tetragonal Al1 Mg1 in #123 was studied in DFT-LDA, where its atomic volume equals 18.7 Å³/atom. Within DFT (PBEsol), Mg3ZnO4 in Pm-3m (at 10 GPa) is found to have an atomic volume of 9.0 Å³/atom. Within r2SCAN meta-GGA, rhombohedral B2 Ba2 Mg1 O6 in #166 is found to have an atomic volume of 12.5 Å³/atom. In the lab, it shows a volume of 12.38 Å³/atom (diffraction). Within r2SCAN+SOC, Ca2Cu2AsSb in Amm2 is found to have an atomic volume of 21.6 Å³/atom. orthorhombic Hf2 N1 W1 in #71 was studied in N12, where its atomic volume equals 15.6 Å³/atom. cubic silicon (Si) in #206 ((001) biaxial strain, ε = -2.4%) was studied in HSE06 hybrid DFT, where its atomic volume equals 17.4 Å³/atom. Experiment gives unstrained Si (Ia-3) a volume of 18.26 Å³/atom (diffraction). LaSb2 in P21/c was studied in DFT (PBEsol), where its atomic volume equals 29.3 Å³/atom. triclinic Au1 Ca1 F5 in #2 ((001) biaxial strain, ε = +0.5%) was studied in r2SCAN meta-GGA, where its atomic volume equals 17.1 Å³/atom. Within r2SCAN+SOC, tetragonal Cu5 Pt2 Rh1 in #139 is found to have an atomic volume of 12.8 Å³/atom. Within r2SCAN meta-GGA, Mg4ZnCdAs4 in Cm is found to have an atomic volume of 20.8 Å³/atom. orthorhombic Ga1 Pt2 Sc3 in #71 was studied in SOGGA, where its atomic volume equals 18.2 Å³/atom. orthorhombic Ag1 Bi1 Rb2 in #63 was studied in r2SCAN+SOC, where its atomic volume equals 39.7 Å³/atom. Within r2SCAN+SOC, LaZnAl in Imm2 (+2% biaxial strain in the (001) plane) is found to have an atomic volume of 23.5 Å³/atom. Within r2SCAN+D3(BJ)-ATM, monoclinic Al1 As4 B1 Ga1 In1 in #6 (at a pressure of 1.5 GPa) is found to have an atomic volume of 21.0 Å³/atom. Within DFT (PBEsol), tetragonal Mg1 N2 Rh2 Sr1 in #123 is found to have an atomic volume of 15.8 Å³/atom. orthorhombic disilver trioxide (Ag2O3) in #43 (-1.5% [001] uniaxial strain) was studied in r2SCAN meta-GGA, where its atomic volume equals 12.4 Å³/atom. Measurements on unstrained Ag2O3 (Fdd2) find a volume of 12.36 Å³/atom (diffraction).